Simulation summary

ordered Al<sub>0.5</sub>In<sub>0.5</sub>N(11-20) (space group R-3m, no. 166), 4.6 Å thick layer
functional: LDA
E<sub>vac</sub> − E<sub>F</sub>: 4.8 eV

FeGa<sub>3</sub>(100) (space group P4<sub>2</sub>/mnm, no. 136), 9.3 Å thick layer
functional: PBEsol
remark: doubtful
E<sub>vac</sub> − E<sub>F</sub>: 4.3 eV

1T-NiTe<sub>2</sub>(10-10), 6.7 Å thick layer
functional: PBE
E<sub>vac</sub> − E<sub>F</sub>: 4.9 eV
experimental value: NiTe2 (P-3m1): work function 4.5 eV (single crystal, (0001) face, 300 K, low-energy cutoff in two-photon photoemission)

W, film, in (111) orientation,, thickness ≈ 7 Å, Ta substituted for the outermost W
functional: PBEsol
E<sub>vac</sub> − E<sub>F</sub>: 3.7 eV

HfSnS<sub>2</sub>Se<sub>2</sub> (space group Pm, no. 6), 2D form, 2-layer slab
functional: LAK
remark: doubtful
E<sub>vac</sub> − E<sub>F</sub>: 6.0 eV

HfTi3N2 (space group Amm2), (010) surface, 13.9 Å film
functional: PBE
E<sub>vac</sub> − E<sub>F</sub>: 3.3 eV

HfTiC(11-20) (space group R3m, no. 160), 6.3 Å thick layer
functional: vdW-DF-C09
E<sub>vac</sub> − E<sub>F</sub>: 2.8 eV

RuB<sub>2</sub>, film, in (100) orientation,, thickness ≈ 7 Å, Co substituted for the outermost Ru
functional: PBEsol
E<sub>vac</sub> − E<sub>F</sub>: 5.1 eV